First-principles data

| formula | symmetry | case | method | remark | result | experimental value |
|---|---|---|---|---|---|---|
| TaSi2 | P6222 | on the lattice of CrSi2 | r²SCAN | - | density of states within about 0.2 eV of the Fermi level 0.344 states/eV per atom | - |
| Heusler TiRu2Al | Fm-3m | on the lattice of WRu2Al | r²SCAN | - | resistivity at 300 K 25.3 μΩ cm | - |
| hexagonal BN | P-6m2 | +3% biaxial strain in the (0001) plane | LDA | - | energy relative to the unstrained cell 50.83 meV/atom; mean in-plane stress, positive in tension 30.25 GPa | - |
| delafossite CuRhO2 | R-3m | +1.6% biaxial strain in the (0001) plane, other dimensions held | HSE06 | - | calculated smallest direct gap 3.010 eV | - |
| Mg2Si | Fm-3m | -1.2% uniaxial strain along [111] | r²SCAN | - | calculated band gap 0.37 eV | unstrained Mg2Si (Fm-3m): band gap = 0.8 eV (approximate value) |
| tetragonal TiRuGe | P4/nmm | - | PBEsol | - | resistivity times mean free path, ρλ (in the basal plane) 19.20 10⁻¹⁶ Ω m²; resistivity times mean free path, ρλ (along c) 23.90 10⁻¹⁶ Ω m²; Poisson's ratio (Hill average) 0.348; longitudinal speed of sound in a polycrystal 5.220 km/s; transverse speed of sound in a polycrystal 2.517 km/s; elastic Debye temperature 336.2 K | - |
| B3 AlSb | - | - | PET-OMAD-S (machine-learned potential) | - | shear modulus (Hill average) 29.40 GPa; Young's modulus (Hill average) 73.12 GPa; elastic constant C11 74.40 GPa; elastic constant C12 34.00 GPa; elastic constant C44 37.82 GPa; Poisson's ratio (Hill average) 0.243 | shear modulus = 33 GPa (polycrystal, 298 K), Young's modulus = 83 GPa (polycrystal, 298 K), C11 = 89.4 GPa (300 K), C12 = 43.41 GPa (zinc blende, 300 K), C44 = 41.55 GPa (sphalerite, 300 K, ultrasonic wave propagation), Poisson's ratio = 0.268 (isotropic average of measured elastic constants) |
| trigonal SrGaSiH | P3m1 | -2% biaxial strain in the (0001) plane | PBEsol | doubtful | hole mass (harmonic mean over directions) 0.792 m_e | - |
| beta′-AuZn | - | at 20 GPa | PBE | - | density of states within about 0.2 eV of the Fermi level 0.219 states/eV per atom; mean Fermi velocity 15.21 10⁵ m/s | - |
| hexagonal diamond Si | - | +1.5% uniaxial strain along [11-20] | GW (G0W0 from PBE) | - | calculated band gap 0.74 eV | unstrained Si (4-layer polytype, P63/mmc): band gap = 1.2 eV (optical transmission) |
| trigonal AlB2N2P | P3m1 | -1% biaxial strain in the (0001) plane | PBEsol | - | elastic Debye temperature 909.9 K | - |
| ferroselite (FeSe2) | - | - | PET-OMat-S (machine-learned potential) | - | volume 16.6 Å³ per atom | volume = 16.48 Å³/atom (50 K, diffraction) |
| trigonal GaB2N2P | P3m1 | - | PBEsol | - | volume 9.7 Å³ per atom | - |
| fluorite-type LaH2 | Fm-3m | - | PET-OMat-S (machine-learned potential) | - | shear modulus (Hill average) 31.36 GPa; Young's modulus (Hill average) 80.42 GPa; elastic constant C11 84.44 GPa; elastic constant C12 50.15 GPa; elastic constant C44 46.94 GPa; Poisson's ratio (Hill average) 0.282 | - |
| Hf3MoN4 | P-6m2 | - | SevenNet-0 (machine-learned potential) | - | formation energy -1.37 eV per atom | - |
| NiAs-type SnCu | P6_3/mmc | - | r²SCAN | - | volume 18.6 Å³ per atom | volume = 19.33 Å³/atom (diffraction) |